First-principles data

At the DFT-PBEsol level, CaZnO2 (space group #141) (remark: without LO-TO splitting) shows a highest Γ-point phonon frequency of 512 cm^-1.
At the DFT-PBEsol level, NbTaAl10 (space group P312) (remark: doubtful) shows a D(E) averaged from about 0.4 eV below to about 0.4 eV above EF of 0.486 states/eV per atom.
At the DFT-PBEsol level, Cu3Al4 (space group #12) shows a computed electronic band gap of 0.00 eV.
According to DFT (r2SCAN), PbSnSeTe (space group #123) (uniaxial [110] strain of -2%) has a computed electronic band gap of 0.00 eV.
At the DFT-PBE level, Mg4STe3 (space group #115) shows a lowest Γ-point phonon frequency excluding acoustic modes (imaginary reported as negative) of 45.98 cm^-1, a relative permittivity εr (electronic contribution, averaged over directions) of 5.285, an orientationally averaged refractive index in the long-wavelength limit of 2.299 and a birefringence Δn (ne − no) of 0.017.
According to DFT-PBE, Mg2InSbO2 (space group #139) (at a pressure of 4 GPa) has a D(E) averaged from about 0.2 eV below to about 0.2 eV above EF of 0.194 states/eV per atom.
According to MACE-MPA-0 (machine-learned potential), Al3P2As (space group #8) has a bulk modulus of 89 GPa.
At the MACE-MPA-0 (machine-learned potential) level, KPbAs (space group #194) shows a cell volume per atom of 35.8 Å^3/atom.
At the RPBE level, a 2D sheet of NaSbSeTe shows a valence band maximum below the vacuum level of 4.91 eV.
At the HSE06@PBE level, beta-Si3N4 (space group P63/m) shows a computed electronic band gap of 5.78 eV. When Si3N4 (amorphous) is measured, the band gap is 5.0 eV (stoichiometric).
According to GFN1-xTB (tight binding), InGaN2 (space group P3m1) (-2% biaxial strain in the (0001) plane) has a strain energy of 6.099 meV atom⁻¹ and a mean in-plane stress σ∥ (positive = tensile) of -3.388 GPa.
According to PET-OMat-S (machine-learned potential), NaBiSe2 (space group Fd-3m) has a vt (polycrystal) of 1.895 km/s and an elastic Debye temperature θD of 207.6 K.
According to DFT-PBEsol, silver(I) perrhenate (space group #88) (+3.6% (100) biaxial strain) (remark: doubtful) has a hole eff. mass (directional harmonic avg.) of 2.208 m0.
According to BLYP, TiCr2Ge6 (space group #21) ((001) plane strained biaxially by -4.5%, remaining dimensions unchanged) has a D(E) averaged from about 0.2 eV below to about 0.2 eV above EF of 0.362 states/eV per atom, a spin polarisation near the Fermi level of -24.21 %, a largest local magnetic moment (spin contribution) of 1.132 μB, a strain energy of 40.55 meV atom⁻¹ and a mean in-plane stress σ∥ (positive = tensile) of -10.78 GPa.
At the DFT (LDA) level, xanthoconite (silver orthothioarsenite) (uniaxial [001] strain of -2%) shows a cell volume per atom of 19.6 Å^3/atom. In experiments on unstrained Ag3AsS3 (C2/c), the volume is 21.53 Å³/atom (diffraction).
At the DFT-PBE level, CrGeTe2 (space group Pnnm) (+1.6% biaxial strain in the (001) plane) shows a D(E) averaged from about 0.2 eV below to about 0.2 eV above EF of 0.260 states/eV per atom, a spin polarisation near the Fermi level of 97.56 %, a largest local magnetic moment (spin contribution) of 3.451 μB, a strain energy of 2.679 meV atom⁻¹ and a mean in-plane stress σ∥ (positive = tensile) of 1.169 GPa.